PET-MAD-S 1.6 (machine-learned potential) gives NbNaN2 in R-3m (+3% biaxial strain in the (0001) plane) an elastic strain energy of 29.15 meV per atom and a mean biaxial stress (tension positive) of 12.56 GPa. rev-vdW-DF2 gives CuP2VSe6 in C2 a formation energy of -0.22 eV per atom. Stillinger-Weber (force field) predicts that Hg2SeTe in P-4m2 (remark: without LO-TO splitting) has a highest phonon wavenumber at q = 0 (without LO–TO splitting) of 205 cm⁻¹. r2SCAN meta-GGA gives Si in Ia-3 (remark: doubtful) a θ_D from elastic constants of 649.1 K. In the lab, it shows a Debye temperature of 517 K (polycrystal, calorimetric, low-temperature heat capacity).